1. FeCo₂Sn₃ (space group Cmmm), -1% strain applied along the [100] axis: GGA-PBE density of states N(E) averaged over approximately EF ± 0.2 eV 0.979 states/eV per atom, spin polarization near EF -59.83 %, highest spin magnetic moment among all atomic sites 1.410 Bohr magnetons
2. NaBiF₂Br₂ (space group P4mm), +1% (001) biaxial strain: GGA-PBE length of lattice vector a 4.143 Å, cell length c 7.103 Å, ρ_calc 5.854 g cm⁻³, average nearest-neighbor distance ⟨dNN⟩ 2.669 Å, shortest Na–neighbor distance in the first coordination shell 2.527 Å, first-shell Na bond distance (max.) 2.527 Å
3. CoMoS2Se2, sheet, +1.5% uniaxial strain in its plane, at right angles to a shortest lattice vector: GGA-PBE in-plane strain perpendicular to the loading direction -0.604 %
4. GeBiSbS₄, two-dimensional structure: GGA-PBE (remark: doubtful) WF 5.17 eV
5. CdZnO2 (space group P4mm), on the lattice of CdSnO2: HSE calculated band gap 0.00 eV
6. K₂Fe₄GeO₉ (space group C2): PBE+U formation energy from the elements -1.81 eV/atom
7. SrCu₂Sb₂ (space group P4/nmm), +1% (001) biaxial strain: GGA-PBEsol density of states N(E) averaged over approximately EF ± 0.2 eV 0.310 states/eV per atom, energy relative to the unstrained structure 1.161 meV atom⁻¹, mean in-plane stress (negative in compression) 0.952 GPa
8. TaTiRu₂Co₂ (space group Imm2): r²SCAN density of states N(E) averaged over approximately EF ± 0.2 eV 1.168 states/eV per atom
9. SrPbTi₂O₆ (space group P4/mmm), -1% (001) biaxial strain: LDA (remark: doubtful) CBM effective mass 0.57 m_e
10. ErCoGa (space group Pnma): GGA-PBE length of lattice vector a 6.652 Å, lattice parameter b 4.084 Å, cell length c 7.624 Å; vs measured: a = 6.973, b = 4.35, c = 6.98 Å (diffraction, on the paper's own axes)
11. ordered RbBr₀.₅I₀.₅ (space group P4/mmm), using the Cs₂BrI cell parameters: LDA K0 14 GPa
12. TiPt₃SSe₇ (space group Pm), 4 GPa: r2SCAN+D3(BJ) (remark: doubtful) density of states N(E) averaged over approximately EF ± 0.4 eV 0.210 states/eV per atom
13. ScInGa₂O₆ (space group R3), +0.75% (0001) biaxial strain: r²SCAN (remark: doubtful) mh* (harmonic average over directions) 2.093 m_e
14. PbPtS₄ (space group P3̄m1): PBE+D3(BJ) ρ_calc 7.287 g cm⁻³, average nearest-neighbor distance ⟨dNN⟩ 2.545 Å, length of lattice vector a 3.697 Å, cell length c 10.21 Å, average of the 6 shortest interatomic distances from the Pb site 2.666 Å
15. MgLaAlO₄ (space group I4mm): MACE-MPA-0 (machine-learned potential) wavenumber of the lowest-lying optical phonon at the Brillouin zone centre (negative if imaginary) -263.4 1/cm
16. BaH2 (space group Pnma), +1.2% uniaxial strain along [100]: GGA-PBEsol wavenumber of the lowest-lying optical phonon at the Brillouin zone centre (negative if imaginary) 62.42 1/cm, average ε∞ 4.566, zero-frequency electronic refractive index (directional average) 2.137
17. ordered NbAs₀.₂₅P₀.₇₅ (space group Fdd2): GGA-PBEsol V/N 15.9 Å3/atom
18. WMoSe4, sheet, +1.2% uniaxial strain in its plane, at right angles to a shortest lattice vector: GFN1-xTB (tight binding) energy relative to the unstrained structure 1.256 meV atom⁻¹, uniaxial stress (tension positive) 1.029 N/m
19. B₂NAs (space group C2/m), -2% (001) biaxial strain: GFN1-xTB (tight binding) density of states N(E) averaged over approximately EF ± 0.2 eV 0.089 states/eV per atom, energy relative to the unstrained structure 7.681 meV atom⁻¹, mean in-plane stress (negative in compression) -6.258 GPa
20. Sn₃SSe₃Te₂, two-dimensional structure: HSE calculated minimum direct energy gap 0.588 eV
21. Cd₂ZnSe₃ (space group P3m1): r²SCAN K0 55 GPa
22. In₂GaAlS₆ (space group P6̄m2): PBE+D3 (remark: doubtful: it includes the strain energy of another functional's geometry) formation energy from the elements -0.70 eV/atom
23. SrZrSi₂ (space group Amm2): GGA-PBEsol transverse sound velocity vt of the polycrystalline aggregate 3.105 km/s, ΘD (elastic) 365.4 K
24. ordered InTe₀.₅Se₀.₅, two-dimensional structure: LDA (remark: doubtful) ionization potential 5.42 eV